Compound & Space group & Case & Method & Result & observed \\
\hline
As2Hf & Pnma & (210)-oriented surface & DFT-r2SCAN & Ead (intact H2O, r2SCAN) -1.07 eV & - \\
FeO40Sn3Ti16 & P1 & - & DFT-r2SCAN & net spin moment 0.00 μ_B/atom & - \\
Al2GeMgN4 & I-42m & neutral N vacancy & DFT-r2SCAN & vacancy-induced change in total magnetic moment 1 μB & - \\
BaO12Sr3Ti4 & P4/mmm & - & r2SCAN+rVV10 & calculated band gap Eg 2.22 eV & Ba0.25Sr0.75TiO3 (alloy, Pm-3m): band gap = 3.4 eV (film, UV-vis spectrophotometry) \\